Q: What does Boltzmann equation in PET-MAD, on a structure that the potential relaxed and DFT didn't give for Pb5Bi4Sn2Te11Se2 (space group No. 2) (temperature: 300)?
A: The mean phonon thermal conductivity κph at 300 K from the Peierls-Boltzmann equation with a learned interatomic potential is 0.69 W m⁻¹ K⁻¹, the κL along the highest-κL direction (BTE, MLIP, 300 K) is 0.77 W m⁻¹ K⁻¹, the smallest principal value of the MLIP-based BTE lattice thermal conductivity tensor at 300 K is 0.64 W m⁻¹ K⁻¹, the ratio of maximum to minimum directional lattice thermal conductivity at 300 K from the Boltzmann transport equation with a machine learning interatomic potential is 1.21, the mean phonon thermal conductivity κph at 300 K for isotopically pure material (Boltzmann transport, machine-learned force field) is 0.69 W m⁻¹ K⁻¹ and the mean frequency-normalised phonon linewidth at 300 K from MLIP-based Boltzmann transport is 5.49 %.

Q: What does Boltzmann equation in PET-OMat, on a structure that the potential relaxed and DFT didn't give for GdYCO2N2 (space group P3m1) (temperature: 300)?
A: The mean phonon thermal conductivity κph at 300 K from the Peierls-Boltzmann equation with a learned interatomic potential is 5.52 W m⁻¹ K⁻¹, the κL along the highest-κL direction (BTE, MLIP, 300 K) is 6.30 W m⁻¹ K⁻¹, the smallest principal value of the MLIP-based BTE lattice thermal conductivity tensor at 300 K is 3.96 W m⁻¹ K⁻¹, the ratio of maximum to minimum directional lattice thermal conductivity at 300 K from the Boltzmann transport equation with a machine learning interatomic potential is 1.59, the mean phonon thermal conductivity κph at 300 K for isotopically pure material (Boltzmann transport, machine-learned force field) is 5.55 W m⁻¹ K⁻¹ and the mean frequency-normalised phonon linewidth at 300 K from MLIP-based Boltzmann transport is 2.55 %.

Q: What does Boltzmann equation in PET-MAD, on a structure that the potential relaxed and DFT didn't give for NaAcO2 (space group No. 14) (temperature: 300)?
A: The mean phonon thermal conductivity κph at 300 K from the Peierls-Boltzmann equation with a learned interatomic potential is 1.14 W m⁻¹ K⁻¹, the κL along the highest-κL direction (BTE, MLIP, 300 K) is 1.34 W m⁻¹ K⁻¹, the smallest principal value of the MLIP-based BTE lattice thermal conductivity tensor at 300 K is 0.91 W m⁻¹ K⁻¹, the ratio of maximum to minimum directional lattice thermal conductivity at 300 K from the Boltzmann transport equation with a machine learning interatomic potential is 1.47, the mean phonon thermal conductivity κph at 300 K for isotopically pure material (Boltzmann transport, machine-learned force field) is 1.14 W m⁻¹ K⁻¹ and the mean frequency-normalised phonon linewidth at 300 K from MLIP-based Boltzmann transport is 7.90 %.

Q: What does Boltzmann equation in PET-MAD, on a structure that the potential relaxed and DFT didn't give for Zn3BeSe4 (space group No. 215) (temperature: 300)?
A: The mean phonon thermal conductivity κph at 300 K from the Peierls-Boltzmann equation with a learned interatomic potential is 17.91 W m⁻¹ K⁻¹, the κL along the highest-κL direction (BTE, MLIP, 300 K) is 17.91 W m⁻¹ K⁻¹, the smallest principal value of the MLIP-based BTE lattice thermal conductivity tensor at 300 K is 17.91 W m⁻¹ K⁻¹, the ratio of maximum to minimum directional lattice thermal conductivity at 300 K from the Boltzmann transport equation with a machine learning interatomic potential is 1.00, the mean phonon thermal conductivity κph at 300 K for isotopically pure material (Boltzmann transport, machine-learned force field) is 19.36 W m⁻¹ K⁻¹ and the mean frequency-normalised phonon linewidth at 300 K from MLIP-based Boltzmann transport is 0.63 %.

Q: What does Boltzmann equation in PET-MAD, on a structure that the potential relaxed and DFT didn't give for NiPd4O5 (space group Cccm) (temperature: 300)?
A: The mean phonon thermal conductivity κph at 300 K from the Peierls-Boltzmann equation with a learned interatomic potential is 48.38 W m⁻¹ K⁻¹, the κL along the highest-κL direction (BTE, MLIP, 300 K) is 54.97 W m⁻¹ K⁻¹, the smallest principal value of the MLIP-based BTE lattice thermal conductivity tensor at 300 K is 40.58 W m⁻¹ K⁻¹, the ratio of maximum to minimum directional lattice thermal conductivity at 300 K from the Boltzmann transport equation with a machine learning interatomic potential is 1.35, the mean phonon thermal conductivity κph at 300 K for isotopically pure material (Boltzmann transport, machine-learned force field) is 54.69 W m⁻¹ K⁻¹ and the mean frequency-normalised phonon linewidth at 300 K from MLIP-based Boltzmann transport is 0.36 %.

Task: estimate the Boltzmann equation in PET-MAD, on a structure that the potential relaxed and DFT didn't result for Sc25Pt4Au21Sn21Sb4 (space group No. 160) (temperature: 300).
Answer: mean phonon thermal conductivity κph at 300 K from the Peierls-Boltzmann equation with a learned interatomic potential 7.93 W m⁻¹ K⁻¹, κL along the highest-κL direction (BTE, MLIP, 300 K) 8.92 W m⁻¹ K⁻¹, smallest principal value of the MLIP-based BTE lattice thermal conductivity tensor at 300 K 7.43 W m⁻¹ K⁻¹, ratio of maximum to minimum directional lattice thermal conductivity at 300 K from the Boltzmann transport equation with a machine learning interatomic potential 1.20, mean phonon thermal conductivity κph at 300 K for isotopically pure material (Boltzmann transport, machine-learned force field) 7.95 W m⁻¹ K⁻¹ and mean frequency-normalised phonon linewidth at 300 K from MLIP-based Boltzmann transport 0.71 %

Q: What does Boltzmann equation in PET-MAD, on a structure that the potential relaxed and DFT didn't give for ZnGa2GeN4 (space group No. 31) (temperature: 300)?
A: The mean phonon thermal conductivity κph at 300 K from the Peierls-Boltzmann equation with a learned interatomic potential is 93.39 W m⁻¹ K⁻¹, the κL along the highest-κL direction (BTE, MLIP, 300 K) is 95.21 W m⁻¹ K⁻¹, the smallest principal value of the MLIP-based BTE lattice thermal conductivity tensor at 300 K is 92.37 W m⁻¹ K⁻¹, the ratio of maximum to minimum directional lattice thermal conductivity at 300 K from the Boltzmann transport equation with a machine learning interatomic potential is 1.03, the mean phonon thermal conductivity κph at 300 K for isotopically pure material (Boltzmann transport, machine-learned force field) is 102.20 W m⁻¹ K⁻¹ and the mean frequency-normalised phonon linewidth at 300 K from MLIP-based Boltzmann transport is 0.46 %.

Task: estimate the Boltzmann equation in PET-MAD, on a structure that the potential relaxed and DFT didn't result for CdAu2O4 (space group No. 88) (temperature: 300, grain: 50).
Answer: mean phonon thermal conductivity κph at 300 K from the Peierls-Boltzmann equation with a learned interatomic potential 6.55 W m⁻¹ K⁻¹, κL along the highest-κL direction (BTE, MLIP, 300 K) 6.85 W m⁻¹ K⁻¹, smallest principal value of the MLIP-based BTE lattice thermal conductivity tensor at 300 K 5.96 W m⁻¹ K⁻¹, ratio of maximum to minimum directional lattice thermal conductivity at 300 K from the Boltzmann transport equation with a machine learning interatomic potential 1.15, mean phonon thermal conductivity κph at 300 K for isotopically pure material (Boltzmann transport, machine-learned force field) 6.60 W m⁻¹ K⁻¹ and mean frequency-normalised phonon linewidth at 300 K from MLIP-based Boltzmann transport 1.40 %

Q: What does Boltzmann equation in PET-OMat, on a structure that the potential relaxed and DFT didn't give for Ag2Ni2Mn3FePd2(PO4)6 (space group C2) (temperature: 300) (remark: without scattering by spins)?
A: The mean phonon thermal conductivity κph at 300 K from the Peierls-Boltzmann equation with a learned interatomic potential is 1.11 W m⁻¹ K⁻¹, the κL along the highest-κL direction (BTE, MLIP, 300 K) is 1.28 W m⁻¹ K⁻¹, the smallest principal value of the MLIP-based BTE lattice thermal conductivity tensor at 300 K is 0.95 W m⁻¹ K⁻¹, the ratio of maximum to minimum directional lattice thermal conductivity at 300 K from the Boltzmann transport equation with a machine learning interatomic potential is 1.35, the mean phonon thermal conductivity κph at 300 K for isotopically pure material (Boltzmann transport, machine-learned force field) is 1.11 W m⁻¹ K⁻¹ and the aa component of the lattice thermal conductivity tensor at 300 K (phonon Boltzmann equation, ML interatomic potential) is 1.25 W m⁻¹ K⁻¹.

Q: What does Boltzmann equation in PET-MAD, on a structure that the potential relaxed and DFT didn't give for OsTe2 (space group No. 162) (temperature: 300)?
A: The mean phonon thermal conductivity κph at 300 K from the Peierls-Boltzmann equation with a learned interatomic potential is 7.57 W m⁻¹ K⁻¹, the κL along the highest-κL direction (BTE, MLIP, 300 K) is 9.16 W m⁻¹ K⁻¹, the smallest principal value of the MLIP-based BTE lattice thermal conductivity tensor at 300 K is 6.77 W m⁻¹ K⁻¹, the ratio of maximum to minimum directional lattice thermal conductivity at 300 K from the Boltzmann transport equation with a machine learning interatomic potential is 1.35, the mean phonon thermal conductivity κph at 300 K for isotopically pure material (Boltzmann transport, machine-learned force field) is 7.84 W m⁻¹ K⁻¹ and the mean frequency-normalised phonon linewidth at 300 K from MLIP-based Boltzmann transport is 0.49 %.

Q: What does Boltzmann equation in PET-MAD, on a structure that the potential relaxed and DFT didn't give for LiNbO2 (space group No. 194) (temperature: 300, grain: 20)?
A: The mean phonon thermal conductivity κph at 300 K from the Peierls-Boltzmann equation with a learned interatomic potential is 13.46 W m⁻¹ K⁻¹, the κL along the highest-κL direction (BTE, MLIP, 300 K) is 17.83 W m⁻¹ K⁻¹, the smallest principal value of the MLIP-based BTE lattice thermal conductivity tensor at 300 K is 4.71 W m⁻¹ K⁻¹, the ratio of maximum to minimum directional lattice thermal conductivity at 300 K from the Boltzmann transport equation with a machine learning interatomic potential is 3.79, the mean phonon thermal conductivity κph at 300 K for isotopically pure material (Boltzmann transport, machine-learned force field) is 13.54 W m⁻¹ K⁻¹ and the mean frequency-normalised phonon linewidth at 300 K from MLIP-based Boltzmann transport is 2.19 %.

Task: estimate the Boltzmann equation in PET-MAD, on a structure that the potential relaxed and DFT didn't result for RbYHf2N4 (space group R-3m) (temperature: 300).
Answer: mean phonon thermal conductivity κph at 300 K from the Peierls-Boltzmann equation with a learned interatomic potential 9.23 W m⁻¹ K⁻¹, κL along the highest-κL direction (BTE, MLIP, 300 K) 11.45 W m⁻¹ K⁻¹, smallest principal value of the MLIP-based BTE lattice thermal conductivity tensor at 300 K 4.80 W m⁻¹ K⁻¹, ratio of maximum to minimum directional lattice thermal conductivity at 300 K from the Boltzmann transport equation with a machine learning interatomic potential 2.38, mean phonon thermal conductivity κph at 300 K for isotopically pure material (Boltzmann transport, machine-learned force field) 9.34 W m⁻¹ K⁻¹ and mean frequency-normalised phonon linewidth at 300 K from MLIP-based Boltzmann transport 1.55 %

Q: What does Boltzmann equation in PET-MAD, on a structure that the potential relaxed and DFT didn't give for PbGa2O4 (space group No. 40) (temperature: 300)?
A: The mean phonon thermal conductivity κph at 300 K from the Peierls-Boltzmann equation with a learned interatomic potential is 1.84 W m⁻¹ K⁻¹, the κL along the highest-κL direction (BTE, MLIP, 300 K) is 2.22 W m⁻¹ K⁻¹, the smallest principal value of the MLIP-based BTE lattice thermal conductivity tensor at 300 K is 1.46 W m⁻¹ K⁻¹, the ratio of maximum to minimum directional lattice thermal conductivity at 300 K from the Boltzmann transport equation with a machine learning interatomic potential is 1.52, the mean phonon thermal conductivity κph at 300 K for isotopically pure material (Boltzmann transport, machine-learned force field) is 1.84 W m⁻¹ K⁻¹ and the mean frequency-normalised phonon linewidth at 300 K from MLIP-based Boltzmann transport is 2.86 %.

Q: What does Boltzmann equation in PET-OMat, on a structure that the potential relaxed and DFT didn't give for CuPdO2 (space group No. 10) (temperature: 300)?
A: The mean phonon thermal conductivity κph at 300 K from the Peierls-Boltzmann equation with a learned interatomic potential is 28.68 W m⁻¹ K⁻¹, the κL along the highest-κL direction (BTE, MLIP, 300 K) is 31.39 W m⁻¹ K⁻¹, the smallest principal value of the MLIP-based BTE lattice thermal conductivity tensor at 300 K is 23.39 W m⁻¹ K⁻¹, the ratio of maximum to minimum directional lattice thermal conductivity at 300 K from the Boltzmann transport equation with a machine learning interatomic potential is 1.34, the mean phonon thermal conductivity κph at 300 K for isotopically pure material (Boltzmann transport, machine-learned force field) is 29.88 W m⁻¹ K⁻¹ and the mean frequency-normalised phonon linewidth at 300 K from MLIP-based Boltzmann transport is 1.02 %.

Q: What does Boltzmann equation in PET-MAD, on a structure that the potential relaxed and DFT didn't give for CdP2 (space group No. 98) (temperature: 300)?
A: The mean phonon thermal conductivity κph at 300 K from the Peierls-Boltzmann equation with a learned interatomic potential is 4.83 W m⁻¹ K⁻¹, the κL along the highest-κL direction (BTE, MLIP, 300 K) is 6.52 W m⁻¹ K⁻¹, the smallest principal value of the MLIP-based BTE lattice thermal conductivity tensor at 300 K is 3.98 W m⁻¹ K⁻¹, the ratio of maximum to minimum directional lattice thermal conductivity at 300 K from the Boltzmann transport equation with a machine learning interatomic potential is 1.64, the mean phonon thermal conductivity κph at 300 K for isotopically pure material (Boltzmann transport, machine-learned force field) is 4.91 W m⁻¹ K⁻¹ and the mean frequency-normalised phonon linewidth at 300 K from MLIP-based Boltzmann transport is 1.94 %.
In the lab, CdP2 (P43212) shows a thermal conductivity of 15 W/(m K) (single crystal, 300 K).

Q: What does Boltzmann equation in PET-MAD, on a structure that the potential relaxed and DFT didn't give for Cu4TiTe2Se2 (space group No. 115) (temperature: 300)?
A: The mean phonon thermal conductivity κph at 300 K from the Peierls-Boltzmann equation with a learned interatomic potential is 2.68 W m⁻¹ K⁻¹, the κL along the highest-κL direction (BTE, MLIP, 300 K) is 2.71 W m⁻¹ K⁻¹, the smallest principal value of the MLIP-based BTE lattice thermal conductivity tensor at 300 K is 2.62 W m⁻¹ K⁻¹, the ratio of maximum to minimum directional lattice thermal conductivity at 300 K from the Boltzmann transport equation with a machine learning interatomic potential is 1.03, the mean phonon thermal conductivity κph at 300 K for isotopically pure material (Boltzmann transport, machine-learned force field) is 2.69 W m⁻¹ K⁻¹ and the mean frequency-normalised phonon linewidth at 300 K from MLIP-based Boltzmann transport is 4.03 %.

Task: estimate the Boltzmann equation in PET-MAD, on a structure that the potential relaxed and DFT didn't result for YNb3O6 (space group No. 189) (temperature: 300).
Answer: mean phonon thermal conductivity κph at 300 K from the Peierls-Boltzmann equation with a learned interatomic potential 29.84 W m⁻¹ K⁻¹, κL along the highest-κL direction (BTE, MLIP, 300 K) 36.36 W m⁻¹ K⁻¹, smallest principal value of the MLIP-based BTE lattice thermal conductivity tensor at 300 K 16.81 W m⁻¹ K⁻¹, ratio of maximum to minimum directional lattice thermal conductivity at 300 K from the Boltzmann transport equation with a machine learning interatomic potential 2.16, mean phonon thermal conductivity κph at 300 K for isotopically pure material (Boltzmann transport, machine-learned force field) 29.88 W m⁻¹ K⁻¹ and mean frequency-normalised phonon linewidth at 300 K from MLIP-based Boltzmann transport 0.43 %

Q: What does Boltzmann equation in PET-MAD, on a structure that the potential relaxed and DFT didn't give for Na2AgCu3O6 (space group No. 12) (temperature: 300)?
A: The mean phonon thermal conductivity κph at 300 K from the Peierls-Boltzmann equation with a learned interatomic potential is 10.31 W m⁻¹ K⁻¹, the κL along the highest-κL direction (BTE, MLIP, 300 K) is 25.57 W m⁻¹ K⁻¹, the smallest principal value of the MLIP-based BTE lattice thermal conductivity tensor at 300 K is 2.50 W m⁻¹ K⁻¹, the ratio of maximum to minimum directional lattice thermal conductivity at 300 K from the Boltzmann transport equation with a machine learning interatomic potential is 10.22, the mean phonon thermal conductivity κph at 300 K for isotopically pure material (Boltzmann transport, machine-learned force field) is 10.39 W m⁻¹ K⁻¹ and the mean frequency-normalised phonon linewidth at 300 K from MLIP-based Boltzmann transport is 2.30 %.

Q: What does Boltzmann equation in PET-MAD, on a structure that the potential relaxed and DFT didn't give for Y2W3O12 (space group No. 88) (temperature: 300)?
A: The mean phonon thermal conductivity κph at 300 K from the Peierls-Boltzmann equation with a learned interatomic potential is 1.60 W m⁻¹ K⁻¹, the mean phonon thermal conductivity κph at 300 K for isotopically pure material (Boltzmann transport, machine-learned force field) is 1.60 W m⁻¹ K⁻¹, the mean frequency-normalised phonon linewidth at 300 K from MLIP-based Boltzmann transport is 3.63 %, the wave-like tunneling fraction of κL at 300 K from the Boltzmann transport equation with a machine learning potential is 30.10 %, the four-phonon scattering rate normalized to the total rate for heat-carrying phonons at 300 K (BTE with MLP force constants) is 6.4 % and the phonon mean free path at 50% cumulative lattice thermal conductivity at 300 K (BTE, machine-learning potential) is 4.4 nm.

Q: What does Boltzmann equation in PET-MAD, on a structure that the potential relaxed and DFT didn't give for MgZn2O3 (space group No. 156) (temperature: 300)?
A: The mean phonon thermal conductivity κph at 300 K from the Peierls-Boltzmann equation with a learned interatomic potential is 39.80 W m⁻¹ K⁻¹, the κL along the highest-κL direction (BTE, MLIP, 300 K) is 44.18 W m⁻¹ K⁻¹, the smallest principal value of the MLIP-based BTE lattice thermal conductivity tensor at 300 K is 31.02 W m⁻¹ K⁻¹, the ratio of maximum to minimum directional lattice thermal conductivity at 300 K from the Boltzmann transport equation with a machine learning interatomic potential is 1.42, the mean phonon thermal conductivity κph at 300 K for isotopically pure material (Boltzmann transport, machine-learned force field) is 43.39 W m⁻¹ K⁻¹ and the mean frequency-normalised phonon linewidth at 300 K from MLIP-based Boltzmann transport is 0.77 %.

Task: estimate the Boltzmann equation in PET-OMat, on a structure that the potential relaxed and DFT didn't result for Cu2HfO4 (space group No. 88) (temperature: 300) (remark: without scattering by spins).
Answer: mean phonon thermal conductivity κph at 300 K from the Peierls-Boltzmann equation with a learned interatomic potential 8.76 W m⁻¹ K⁻¹, κL along the highest-κL direction (BTE, MLIP, 300 K) 9.47 W m⁻¹ K⁻¹, smallest principal value of the MLIP-based BTE lattice thermal conductivity tensor at 300 K 7.32 W m⁻¹ K⁻¹, ratio of maximum to minimum directional lattice thermal conductivity at 300 K from the Boltzmann transport equation with a machine learning interatomic potential 1.29, mean phonon thermal conductivity κph at 300 K for isotopically pure material (Boltzmann transport, machine-learned force field) 8.83 W m⁻¹ K⁻¹ and aa component of the lattice thermal conductivity tensor at 300 K (phonon Boltzmann equation, ML interatomic potential) 9.47 W m⁻¹ K⁻¹

Q: What does Boltzmann equation in PET-MAD, on a structure that the potential relaxed and DFT didn't give for Sc3GaO6 (space group No. 206) (temperature: 300)?
A: The mean phonon thermal conductivity κph at 300 K from the Peierls-Boltzmann equation with a learned interatomic potential is 6.14 W m⁻¹ K⁻¹, the κL along the highest-κL direction (BTE, MLIP, 300 K) is 6.14 W m⁻¹ K⁻¹, the smallest principal value of the MLIP-based BTE lattice thermal conductivity tensor at 300 K is 6.14 W m⁻¹ K⁻¹, the ratio of maximum to minimum directional lattice thermal conductivity at 300 K from the Boltzmann transport equation with a machine learning interatomic potential is 1.00, the mean phonon thermal conductivity κph at 300 K for isotopically pure material (Boltzmann transport, machine-learned force field) is 6.15 W m⁻¹ K⁻¹ and the mean frequency-normalised phonon linewidth at 300 K from MLIP-based Boltzmann transport is 2.20 %.

Q: What does Boltzmann equation in PET-MAD, on a structure that the potential relaxed and DFT didn't give for YSi8O (space group P-3m1) (temperature: 300)?
A: The mean phonon thermal conductivity κph at 300 K from the Peierls-Boltzmann equation with a learned interatomic potential is 28.80 W m⁻¹ K⁻¹, the κL along the highest-κL direction (BTE, MLIP, 300 K) is 36.78 W m⁻¹ K⁻¹, the smallest principal value of the MLIP-based BTE lattice thermal conductivity tensor at 300 K is 12.83 W m⁻¹ K⁻¹, the ratio of maximum to minimum directional lattice thermal conductivity at 300 K from the Boltzmann transport equation with a machine learning interatomic potential is 2.87, the mean phonon thermal conductivity κph at 300 K for isotopically pure material (Boltzmann transport, machine-learned force field) is 30.49 W m⁻¹ K⁻¹ and the mean frequency-normalised phonon linewidth at 300 K from MLIP-based Boltzmann transport is 0.52 %.

Q: What does Boltzmann equation in PET-MAD, on a structure that the potential relaxed and DFT didn't give for Pt2TiO6 (space group No. 162) (temperature: 300)?
A: The mean phonon thermal conductivity κph at 300 K from the Peierls-Boltzmann equation with a learned interatomic potential is 30.42 W m⁻¹ K⁻¹, the κL along the highest-κL direction (BTE, MLIP, 300 K) is 35.17 W m⁻¹ K⁻¹, the smallest principal value of the MLIP-based BTE lattice thermal conductivity tensor at 300 K is 20.93 W m⁻¹ K⁻¹, the ratio of maximum to minimum directional lattice thermal conductivity at 300 K from the Boltzmann transport equation with a machine learning interatomic potential is 1.68, the mean phonon thermal conductivity κph at 300 K for isotopically pure material (Boltzmann transport, machine-learned force field) is 30.79 W m⁻¹ K⁻¹ and the mean frequency-normalised phonon linewidth at 300 K from MLIP-based Boltzmann transport is 0.90 %.